Simulation summary

Compound, Space group, Case, Theory, Calculated band gap [eV], expt.
magnesium cadmium beryllium telluride (MgCdBe₂Te₄), P3m1, -, HSE12, 2.7, -
SO2, Aea2, +1.6% uniaxial strain along [100], B1WC, 4.4, -
Ge₄SiC₅, Cm, -, WC, 0.0, -
post-aragonite SrCO₃, -, -, RS-DDH, 8.0, -
calcium cadmium phosphide (CaCd₂P₂), P3̄m1, "biaxial ε∥ = +2%, (0001) plane", GW (G0W0@PBE), 1.2, "unstrained CaCd2P2 (P-3m1): band gap = 1.58 eV (powder, photoluminescence)"
wurtzite-stannite Cu₂ZnSiSe₄, -, -, HSE12, 2.1, "band gap = 2.2 eV (wurtz-stannite, indirect, E parallel to c, extrapolated to 0 K)"
Ta₅Ag₃ intermetallic, C2/m, -, LAK, 0.0, -
tantalum carbide (TaC), P6₃mc, with the lattice vectors of TaN, DFT (r2SCAN), 0.0, -
PtPbH6, R-3m, -, WC, 2.8, -
NbVPt₁₄ intermetallic, P1̄, -, DFT (r2SCAN), 0.0, -
SrSO, Imm2, -, AM05, 1.4, -
Cu2ZnGeTe4, C2, -, hybrid DFT (HSE06), 0.6, -
Zr₈W intermetallic, I4/mmm, "biaxial ε∥ = +1%, (001) plane", HSE12, 0.0, -
francium potassium niobium oxide (FrK₂NbO₄), I4̄2m, shear strain of +3% between the [110] and [001] directions, SCAN+rVV10, 4.0, -
C₃₄H₂₄Te₂, C2/c, -, r²SCAN+D3(BJ), 0.6, -
VRuCo₂ intermetallic, P4/mmm, -, HSEsol, 0.0, -
potassium aluminum gallium selenide (K₂AlGaSe₄), P1, -, HSE12s, 3.6, -
Li₂MnGeSe₄, I4̄2m, -, hybrid DFT (HSE06), 2.3, -
magnesium mercury zinc selenide (MgHg₂Zn₃Se₆), Pmm2, P = 2 GPa, evGW0@r²SCAN, 1.5, -
BiTlF6, Fm-3m, +2.4% uniaxial strain along [001], GLLB-SC, 3.6, -
scandium sulfide (Sc₂S₃), Fddd, "biaxial ε∥ = +1.2%, (001) plane", DD-PBE0, 2.0, unstrained Sc2S3 (Fddd): band gap = 2.8 eV
IrTi7, Fm-3m, -, vdW-DF, 0.0, -
cesium zinc bismuth phosphide (Cs₂Zn₂BiP), P6̄m2, -, hybrid DFT (HSE06), 0.0, -
Cd₂Si₂PAs₃, P1, -, RS-DDH, 1.4, -